DFT results

With GGA-PBE, we obtain for ordered Sc0.5In0.5N in R-3m, no. 166 an effective mass of electrons of 0.71 m_0.
With GGA-PBEsol, we obtain for Sn2SO3 in R-3m, no. 166 a hole effective mass (harmonic mean over directions) of 1.643 m_0.
With GW (G₀W₀@PBE), we obtain for w-boron nitride a calculated minimum direct band gap of 10.23 eV. In experiments on BN (hexagonal (layered), P63/mmc), the smallest direct gap is 6.42 eV (film, 300 K, photocurrent excitation spectroscopy).
Calculations on a two-dimensional structure of vanadium(III) oxide bromide (VOBr) (lattice parameters set to TiOBr values) with r²SCAN yield an average distance from each atom to its closest neighbor of 2.212 Å, a thickness excluding van der Waals radii of 5.380 Å and a mean distance between the vanadium site and the 4 closest atoms of 2.066 Å.
With DFT-LDA, we obtain for Nb2VN3 in P-6m2, no. 187 (under an applied pressure of 4 GPa) a DOS within ~0.2 eV of E_F of 0.154 states/eV per atom.
With GLLB-SC, we obtain for ordered W0.75Mo0.25S0.5Se1.5 in P3m1, no. 156 (+0.8% biaxial strain parallel to (0001)) a calculated energy band gap of 0.54 eV.
With GGA-PBEsol, we obtain for Au2PdInSn4 in P2/m (+1.5% biaxial strain in the (001) plane) a DOS within ~0.2 eV of E_F of 0.422 states/eV per atom, an elastic strain energy of 2.359 meV atom⁻¹ and an average in-plane stress (tensile positive) of 1.162 GPa.
With GGA-PBEsol, we obtain for ordered Al0.5Ga0.5As in P-4m2, no. 115 (lattice parameters set to AlGaP2 values) a calculated minimum direct band gap of 1.210 eV.
Calculations on MoSeS in C2/m (-1% biaxial strain in the (100) plane) with r²SCAN+rVV10 yield a hole effective mass (harmonic mean over directions) of 0.890 m_0.
With GGA-PBE, we obtain for ordered Mg0.2Zn0.8S in R3m, no. 160 (-1.5% biaxial strain parallel to (0001)) (remark: without LO-TO splitting) an ω_max(Γ) of 391 1/cm.
Calculations on PbSi2C2Sn in P3m1, no. 156 with rev-vdW-DF2 yield a DOS within ~0.2 eV of E_F of 0.289 states/eV per atom.
Calculations on a two-dimensional structure of Sn2VS4Se2 with GGA-PBE (remark: doubtful: the gap is so narrow that the bands may be crossed or inverted) yield a calculated energy band gap of 0.11 eV.
With GGA-PBEsol, we obtain for iron monoaluminide (FeAl) in Pm-3m, no. 221 (+2% [001] uniaxial strain, lateral dimensions fixed) an average distance from each atom to its closest neighbor of 2.481 Å, a shortest Al–neighbor distance in the first coordination shell of 2.481 Å and a first-shell Al bond distance (max.) of 2.481 Å.
Calculations on Ba2ZrSnO6 in P4/mmm, no. 123 with revPBE yield a heat of formation of -2.64 eV atom⁻¹.
Calculations on InGaO3 in R32, no. 155 (-1.5% biaxial strain parallel to (11-20)) with PET-OMAD-S (machine-learned potential) yield a volume of 11.0 Å³ per atom. As measured, unstrained InGaO3 (P63/mmc) has a volume of 11.42 Å³/atom (diffraction).
Calculations on Ti3SiO8 in C2/m, no. 12 (lattice parameters set to Sn3SiO8 values) with GGA-PBE (remark: doubtful) yield an effective mass of electrons of 1.11 m_0.